First-principles data

[PBEsol] KLiTaNbO6 [R3, #146]: volume per atom = 12 Å³/atom
[SevenNet-0 (machine-learned potential)] indium gallium nitride In6GaN7 [R3m, #160]: arithmetic mean of the Voigt and Reuss shear moduli = 50.66 GPa, VRH Young's modulus = 132.9 GPa, second-order elastic constant C11 = 195.6 GPa, second-order elastic constant C12 = 82.64 GPa, second-order elastic constant C13 = 70.00 GPa, second-order elastic constant C33 = 222.8 GPa
[PBE] rock-salt CrN [Fm-3m] (remark: not the ground state; doubtful): volume per atom = 9 Å³/atom; vs measured: volume = 8.92 Å³/atom (diffraction)
[PBE+rVV10L] ZB gallium(III) arsenide: Poisson's ratio from the Hill-averaged bulk and shear moduli = 0.238, empirical Vickers hardness estimate = 6.109 GPa, aggregate compressional wave velocity VP = 4.793 km/s, transverse acoustic velocity vT in polycrystalline form = 2.809 km/s, elastic Debye temperature θD = 324.1 K; vs measured: Poisson's ratio = 0.24, Knoop hardness = 750 kgf/mm² (50 g load), longitudinal speed of sound = 5.24 km/s, transverse speed of sound = 3.35 km/s (single crystal, 300 K, piezoelectrically active shear mode), Debye temperature = 344 K (0 K)
[rigid-ion Morse (force field)] GeSiO4 [Cmmm, #65], -3% biaxial strain in the (001) plane: strain energy = 26.55 meV/atom, half-trace of the in-plane stress tensor (compression negative) = -16.93 GPa
[r²SCAN] Mg3PAs [Pmm2, #25], +1% biaxial strain in the (001) plane: volume per atom = 23 Å³/atom
[SevenNet-l3i5 (machine-learned potential)] Al2PSb [P-4m2]: volume per atom = 25 Å³/atom
[PBEsol] InSbS4 [Cmmm]: ρ = 4.315 g/cc, mean nearest-neighbour (NN) spacing = 2.532 angstrom, a = 8.344 angstrom, lattice parameter b = 8.764 angstrom, lattice parameter c = 3.840 angstrom, mean distance between the sulfur site and the 3 closest atoms = 2.564 angstrom